First-principles data

crystal, symmetry, system, measured, functional, remark, result
Ca2TaON2, P-3m1, -, -, "r2SCAN+rVV10, from the optical spectrum", -, plasma energy of the free electrons 3.90 eV
Ba1 O6 Si1 Te1, P312, -, -, r²SCAN, -, "electronic permittivity 3.17; lowest optical vibration at Γ 95 cm⁻¹; highest vibration at Γ, with the longitudinal shift 816 cm⁻¹"
Na2 O4 W1, Fddd, -, "Na2 O4 W1 (cubic spinel, Fd-3m): highest zone-centre phonon 925 cm⁻¹ (powder, 300 K, Raman spectroscopy)", r²SCAN, without LO-TO splitting, highest zone-center phonon 950 cm⁻¹
Ca1 Cs2 I4, I4/mmm, -, -, HSE, -, calculated least direct gap 4.94 eV
fluorite-type AuIn2, -, -, -, r²SCAN, -, width of the hyperbolic range of photon energy 0.00 eV; chroma C* 8; lightness L* 88; redness a* -5; yellowness b* -6; least plasma energy over polarisations 7.55 eV
Au2 Mg1 O4, P2/m, -, -, r²SCAN, -, volume 16 Å³ per atom
In2 S4 Zn1, P6_3mc, -, -, "a calculation of effective masses (r2SCAN on HSE06+D3's structure, without spin-orbit coupling)", -, mean hole mass 0.82 mₑ; density-of-states mass of the electrons 0.18 mₑ; electron mass in the lightest direction 0.18 mₑ; electron mass in the heaviest direction 0.20 mₑ; electrons' distance to the next band at their edge 0.58 eV; density-of-states mass of the holes 2.43 mₑ
K1 Lu1 Po3 Zn1, Cmcm, -, -, r2SCAN+rVV10, -, formation energy -1.0 eV per atom
Cl2 Cs1 Li1, P4/nmm, -, -, HSE, -, calculated band gap 6.5 eV
Ba2 Ca2 O1 P2, I4/mmm, -, -, "an independent-particle absorption spectrum (r2SCAN, shifted to r2SCAN+rVV10's gap)", -, calculated height of the onset of absorption above the band gap 0.04 eV
Cd2 Si1 Te4, I-4, -, -, r2SCAN+rVV10, -, volume 32 Å³ per atom
Ga1 Ni1 Sb1, F-43m, -, -, r²SCAN, -, phonon-limited resistivity at 300 K along the best direction in r2SCAN 11.34 μΩ cm; ratio of the highest to the lowest resistivity by direction in r2SCAN 1; phonon-limited resistivity at 77 K by Ziman's formula 2.02 μΩ cm; rise of the phonon-limited resistivity with temperature at 300 K in r2SCAN 0.35 % per K; Drude lifetime of the electrons at 300 K in r2SCAN 12.5 fs; plasma energy in r2SCAN 5.89 eV
K2Na3IO6, C2/m, -, -, r2SCAN+rVV10, -, formation energy -1.5 eV per atom
Li3Pd2, R-3m, -, -, GGA-PBEsol, -, phonon-limited resistivity at 300 K 4 μΩ cm
Tc1 Y2 Zr1, Pnma, -, -, GGA-PBEsol, -, "mean linear thermal expansion at 300 K in the full quasi-harmonic approximation by PBEsol 7.4 10⁻⁶/K; share of the other modes' expansion at 300 K that stiffening modes cancel, by PBEsol 0.0 %"
BaGaSn, P3m1, -, -, "r2SCAN+rVV10, for the best-conducting or the mean polarisation", -, photon energy at which transitions between bands give an ε2 of 1 for the best-conducting or the mean polarisation 0.45 eV; energy of the lowest plasmon for the best-conducting or the mean polarisation 10.79 eV
Au1 Cl6 Rb2, Cmmm, -, -, rev-vdW-DF2, -, density 3.44 g/cm³; states at Fermi level 0.055 per eV per atom
Br12 Hg1 In1 Y3, C2, -, -, r2SCAN+rVV10, -, density 4.33 g/cm³; energy above competing phases 36 meV/atom; cohesive energy 3.72 eV/atom
cubic CaSiO3 perovskite, Pm-3m, -, CaSiO3 (P-1): volume 12.18 Å³/atom (diffraction), r²SCAN, -, volume 9 Å³ per atom
CaCu5-type YCu5, -, -, -, "r2SCAN, from the optical spectrum", -, plasma energy of the free electrons 6.05 eV
Ga2 Mg2 Sr1, I4/mmm, -, -, r²SCAN, -, phonon-limited resistivity at 300 K along the best direction in r2SCAN 9.91 μΩ cm; ratio of the highest to the lowest resistivity by direction in r2SCAN 1.87; phonon-limited resistivity at 77 K by Ziman's formula in r2SCAN 2.42 μΩ cm; rise of the phonon-limited resistivity with temperature at 300 K in r2SCAN 0.358 % per K; Drude lifetime of the electrons at 300 K in r2SCAN 12.8 fs; plasma energy in r2SCAN 5.16 eV
B20 RhGe, P213, -, resistivity 150 μΩ cm (300 K), GGA-PBEsol, -, phonon-limited resistivity at 300 K 66 μΩ cm
Ba3 H2 Sn1, Cmcm, "gap: G0W0, wavelength: 1064, thickness: 500", -, "an independent-particle absorption spectrum (r2SCAN, shifted to G0W0's gap)", -, calculated height of the onset of absorption above the band gap 0.01 eV; spread of the onset of absorption between polarisations 0.69 eV; absorption coefficient at 1064 nm 2.12 per μm; limiting solar efficiency of a film 500 nm thick 16.2 %; refractive index at 1064 nm 3.89; birefringence at 1064 nm 1.034
NaVO3, P21/m, -, -, r²SCAN, without LO-TO splitting, highest zone-center phonon 988 cm⁻¹